Computed values

Compound  Symmetry  Theory  Volume [Å³/atom]  measured
cubic Os3CoTa4  Im-3m, No. 229  r²SCAN  16  -
tetragonal cesium tetrachloropalladate(II) (Cs2PdCl4)  P4/mmm, No. 123  HSE06  39  volume 36.76 Å³/atom (diffraction)